- cobalt indate (CoIn2O4) (Fd-3m): r2SCAN+U band gap pressure coefficient 9.0 meV/GPa, calculated dE_g/d ln V -1.42 eV, calculated a_V (lowest direct gap) -1.42 eV, volume dependence of the magnetic moment, ∂ln m/∂ln V 0.03, bulk modulus of elasticity 157 GPa
- TbPtSn (Pnma): r²SCAN total DOS at the Fermi energy calculated with SOC 0.47 per eV per atom
- C9H8N4 (P21): r2SCAN+rVV10 average volume per atom 9.4 Å³ per atom; vs measured: volume 9.84 Å³/atom (100 K, diffraction)
- (C4N2S6F4)(AsF6)2 (P-1): r2SCAN + spin-orbit coupling spin splitting of the valence band 0.00 meV, valence-band spin-splitting strength α_v 0.00 eV Å, CB spin splitting 0.00 meV, spin-splitting strength α in the conduction band 0.00 eV Å